Computed values

formula	space group	system	expt.	method	remark	result
CH3NH2 on a Si–Si dimer of Si(100) at +1% strain	-	-	-	CCSD(T) embedded in MP2	-	binding energy for molecular adsorption 1.43 eV; barrier height for hydrogen transfer 0.764 eV; binding energy of the dissociated molecule 2.61 eV; energy gain upon dissociation 1.18 eV
ScNiP	P63/mmc	-	-	r2SCAN	-	D_calc 5.06 g/cc; formation energy ΔE_cp relative to the most competing phases 31 meV per atom; energy of cohesion 5.27 eV atom⁻¹; electronic density of states at the Fermi level N(E_F) 0.47 per eV per atom
Ag on Ag(100) at +2% strain, at 285 K and 0.1 ML/s	-	-	-	VASP (PBE)	-	diffusion barrier on the terrace 0.470 eV; step-descent barrier 0.600 eV; log₁₀ of the island number density in cm⁻² 12.37; exposed seed fraction at a nominal coverage of 1 ML 30.4 %; atoms incorporated in the seed via site exchange 0.0 %
rhombohedral Al2Mo3O12	R-3	-	-	r2SCAN	-	E_ST (hole) 0.54 eV; separation between the STH level and the top of the valence band 1.48 eV
rhombohedral NaCuNb2S4(0001)	R-3m	-	-	r2SCAN	-	ionisation energy 1.85 eV
FrSbO3	R-3	-	-	rev-vdW-DF2	-	D_calc 5.89 g/cc; formation energy ΔE_cp relative to the most competing phases -12 meV per atom
tetragonal Ta2NbCl7	I4/mmm	-	-	r²SCAN+rVV10	-	volume 24.0 Å³/atom
CsCuAu2S2	C2/m	-	-	r²SCAN+rVV10	-	enthalpy of formation -0.36 eV atom⁻¹
trigonal Ni2Pt6Al(0001)	P-31m	-	-	PBE	-	WF 5.19 eV
rocksaline MgMoN2(0001)	-	-	-	r2SCAN	may be polar	E_surf 3.79 J/m^2
hexagonal Ru5Ir3B4	P-6m2	-	-	r2SCAN	-	enthalpy of formation -0.21 eV atom⁻¹
hexagonal (2H) AlGaN2 of thickness 5 µm and dopant concentration 2.3·10¹⁶ cm⁻³	-	-	-	PBE bands corrected to HSE06 with PBE electron-phonon scattering, in energy-diffusion and device equations	-	reverse breakdown voltage V_BR 1410 V; E_max at breakdown 4.00 MV/cm
GdGaAl	P-6m2	-	-	r2SCAN	-	net magnetization 0.00 μB/atom
rhombohedral Bi2Zr2S7	R-3m	neutral point defect V_S	-	r²SCAN+rVV10	-	change in net magnetic moment per vacancy 0.00 μ_B
monoclinic ZnCr2O7	C2/c	-	-	r²SCAN+U	-	volume 14.3 Å³/atom
C-face 3C-SiC(111) terminated with 2/3 N and 1/3 CH3 under +0.8% strain	-	-	-	PBEsol	-	energy change upon grafting -0.367 eV per site
SnO, doped with 10^19.7 cm⁻³ Li, grown at 250 °C with anion share 1	-	-	-	VASP (PBEsol with hybrid band edges)	an upper limit	log10 of the compensating charge concentration in cm⁻³ 12
GaAs–50% GaSb solid solution with 10^16.6 cm⁻³ Mg doping, grown at 700 °C (anion share 0.5)	-	-	-	VASP (PBEsol with hybrid band edges)	-	log₁₀ of the hole density in cm⁻³ 16.75; log10 of the solubility limit in cm⁻³ 18.90; dopant chemical potential relative to saturation -0.747 eV
rhombohedral ZnNiF6	R-3	-	-	r²SCAN's harmonic phonons, and in part a learned potential's expansion of a structure that it relaxed and DFT didn't	-	zero-point correction to E_g calculated with r2SCAN phonons -459 meV; band gap renormalization at 300 K relative to the static lattice (r2SCAN phonons) -616 meV; temperature derivative of the energy gap at T ≈ 300 K, with r²SCAN phonons -0.947 meV/K
rhombohedral Ba2Rh	R-3m	-	-	PBE	-	enthalpy of formation -0.18 eV atom⁻¹
tetragonal Pr2MgNi2(201)	P4/mbm	-	-	PET-MAD, on structures that it relaxed and DFT didn't	on (201), with the saddle 1.35 eV below the gas	dissociative adsorption barrier of gas-phase N2 (MLIP, on MLIP-relaxed structures) 0.00 eV
rhombohedral ordered Ga0.5Al1.5O3	R3	-	Ga0.5Al1.5O3 (alloy, R-3c): band gap 7.88 eV (film, XPS energy-loss onset)	GW (G0W0@r²SCAN)	-	calculated bandgap energy 8.17 eV
cubic CoNiAl2	Fm-3m	-	-	r2SCAN	-	maximum local moment m_max 1.07 μ_B; magnetic polarization J 0.30 T; abs((N_↑ − N_↓)/(N_↑ + N_↓)) at E_F 43 %; energy by which FM order is favored over the best competing order 43 meV per magnetic atom
ThRhPt	I4/mmm	-	-	r2SCAN	-	D_calc 14.33 g/cc; energy of cohesion 6.83 eV atom⁻¹; electronic density of states at the Fermi level N(E_F) 0.547 per eV per atom